PBEsol run on In1 La1 S1 Te1 (No. 160) finished: volume = 31 Å³/atom
MACE-MPA-0 (machine-learned potential) run on Ag1 La1 Sb2 (No. 129) finished: volume = 27 Å³/atom
rigid-ion Morse (force field) run on SiGeO4 (P63mc) finished: volume = 19 Å³/atom
PBE run on VMoS5 (I4mm) finished: volume = 31 Å³/atom
LDA run on Ag1 In1 Se4 Zn2 (No. 6), -2.4% biaxial strain in the (001) plane finished: volume = 24 Å³/atom
PET-OMat-S (machine-learned potential) run on hexagonal Ni2In (No. 194), at 3 GPa finished: volume = 14 Å³/atom; vs measured: Ni2In (P63/mmc) at ambient pressure: volume = 13.56 Å³/atom (diffraction)
LDA run on ordered CdS0.5Se0.5 (No. 156), +0.5% uniaxial strain along [0001] finished: volume = 26 Å³/atom
PET-MAD-S 1.6+D3(BJ) (machine-learned potential) run on SnTiS4 (P3m1) finished: volume = 21 Å³/atom
r2SCAN run on Au2 Sn1 Te4 Zn1 (No. 121) finished: volume = 32 Å³/atom
vdW-DF-C09 run on SnCdZn2O4 (Pm) finished: volume = 13 Å³/atom
optB86b-vdW run on Se (elemental selenium) (No. 55) finished: volume = 24 Å³/atom; vs measured: Se (P21/c): volume = 30.28 Å³/atom (diffraction)
PBEsol run on perovskite SrTaNO2 (No. 140) finished: volume = 13 Å³/atom
rigid-ion Morse (force field) run on ordered Mg0.5Zn0.5O (No. 160), -1.2% uniaxial strain along [11-20] finished: volume = 12 Å³/atom
revPBE run on FeNiO2 (C2/m), +2% biaxial strain in the (100) plane finished: volume = 10 Å³/atom
PBE run on Au2 Cu1 Ge3 (No. 164), -0.75% biaxial strain in the (0001) plane finished: volume = 19 Å³/atom
PET-OMAD-S (machine-learned potential) run on PbHg2SSe2 (P-3m1) finished: volume = 24 Å³/atom